DFT results

tetragonal PbSnBa$_{2}$O$_{6}$ (P4/mmm), biaxial ε$_{∥}$ = -3%, (100) plane by PET-MAD-S 1.6 (machine-learned potential) → volume 14.4 Å³ per atom
tetragonal Nb$_{2}$CN (P4/mmm) by r2SCAN → volume 11.0 Å³ per atom
tetragonal TiSnPb$_{2}$O$_{6}$ (P4/mmm) by PBE → volume 13.2 Å³ per atom
trigonal SnZr$_{2}$SrBa$_{2}$O$_{9}$ (P3m1), biaxial ε$_{∥}$ = +2%, (0001) plane by MACE-MPA-0 (machine-learned potential) → volume 15.3 Å³ per atom
rhombohedral NbSi$_{4}$CGe$_{4}$ (R3m) by PBEsol → volume 19.1 Å³ per atom
trigonal NbYBe$_{2}$Si$_{2}$ (P$\bar{3}$m1), biaxial ε$_{∥}$ = +2%, (0001) plane by MACE-MPA-0 (machine-learned potential) → volume 15.3 Å³ per atom
akimotoite (MgSiO3) (R-3), +3% biaxial strain in the (0001) plane by rigid-ion Morse (force field) → volume 9.7 Å³ per atom [experiment: unstrained MgSiO3 (R-3): volume = 8.75 Å³/atom (diffraction)]
Si3CO8 (C2) by PBE → volume 12.2 Å³ per atom